{"compound": "Ga4AuPd3Ca2", "space_group": "P-4m2, #115", "method": "DFT-r2SCAN", "rigidity modulus [GPa]": 13.9, "E [GPa]": 39.8, "Poisson's coefficient ν": 0.43, "calculated density [g/cm^3]": 7.56, "bulk modulus −V(∂P/∂V) [GPa]": 84.6, "universal anisotropy index A^U": 3.8}
{"compound": "monoclinic FePO4", "space_group": "P21/c", "method": "r²SCAN+U", "hole mass along the b-axis [m_e]": 5.6, "hole effective mass mh* at 24° from the (100) normal [m_e]": 11, "effective mass of holes at an angle of 2° to [10−1] [m_e]": 19}
{"compound": "IrSr2", "space_group": "Fm-3m, #225", "method": "DFT-r2SCAN", "Sr 4d projected DOS at the Fermi level (states/eV per Sr atom)": 0.80, "Ir 5d projected DOS at the Fermi level (states/eV per Ir atom)": 0.51}
{"compound": "SnAlAu5", "space_group": "C2/c, #15", "method": "DFT-r2SCAN", "E_form [eV per atom]": -0.10}
{"compound": "CoNi2", "space_group": "I4/mmm", "method": "DFT-r2SCAN", "remark": "metallic, and in good metals electrons carry most of the heat", "ratio of bulk to shear moduli (K/G)": 2.20, "speed of sound (longitudinal) [km s⁻¹]": 6.24, "vt [km s⁻¹]": 3.32, "Debye-averaged speed of sound [km s⁻¹]": 3.71, "θ_Debye [K]": 503, "minimum lattice thermal conductivity κ_min [W m⁻¹ K⁻¹]": 1.5}
{"compound": "Rh2CrSe4", "space_group": "C2/m, #12", "method": "DFT-r2SCAN", "largest sphere-integrated spin magnetic moment [Bohr magnetons]": 3.29}
{"compound": "HgCu2Cs3F9", "space_group": "C2, #5", "method": "r²SCAN+U", "V/N [Å³ per atom]": 16.7}
{"compound": "MoF5", "space_group": "C2/c, #15", "method": "r²SCAN+U+rVV10", "V/N [Å³ per atom]": 13.1, "measured": "MoF5 (C2/m): volume 14.65 Å³/atom (diffraction)"}
{"compound": "Sc3Al2B2", "space_group": "Cmmm", "method": "DFT-r2SCAN", "d(log moment)/d(log volume)": 3.73, "bulk modulus −V(∂P/∂V) [GPa]": 108}
{"compound": "Sr6CaMg5", "space_group": "Cmmm", "method": "DFT-r2SCAN", "mean Sr Bader volume [Å^3]": 26.8, "mean Ca Bader volume [Å^3]": 30.7, "mean Mg Bader volume [Å^3]": 55.0}
{"compound": "ZrHTeI", "space_group": "R3m, #160", "method": "r²SCAN+rVV10", "elastic modulus c11 [GPa]": 123, "elastic modulus c12 [GPa]": 33.1, "elastic modulus c13 [GPa]": 9.0, "elastic modulus c33 [GPa]": 40.5, "elastic modulus c44 [GPa]": 10.5, "elastic modulus c14 [GPa]": 1.9}
{"compound": "TeOF2", "space_group": "P21", "method": "r²SCAN+rVV10", "electron effective mass at 15° from [10−1] [m_e]": 0.89, "electron effective mass at 18° from [101] [m_e]": 3.0, "electron effective mass along [010] [m_e]": 3.6}
{"compound": "SnHgAg2SeS3", "space_group": "Cm, #8", "method": "r²SCAN+SOC", "spin-orbit-induced spin splitting in the valence band [meV]": 7, "VB spin-splitting coefficient α [eV Å]": 0.45, "conduction band spin-splitting energy [meV]": 4, "conduction-band spin-splitting constant α [eV Å]": 0.52}
{"compound": "Ba2YPoO6", "space_group": "R-3", "method": "DFT-r2SCAN", "μ0M [T]": 0.054, "spin polarisation at the Fermi level [%]": 15}
{"compound": "Ge4SbTe5", "space_group": "Immm, #71", "method": "r²SCAN+rVV10", "CIELAB lightness L*": 92, "CIELAB a*": 1, "b* value": -1, "CIELAB chroma": 2}
{"compound": "NaAg2AuCl8", "space_group": "P2/m", "method": "r²SCAN+rVV10", "average net Bader charge per Na atom [e]": 0.88, "average net Bader charge per Ag atom [e]": 0.85, "average net Bader charge per Au atom [e]": 0.87, "average net Bader charge per Cl atom [e]": -0.43}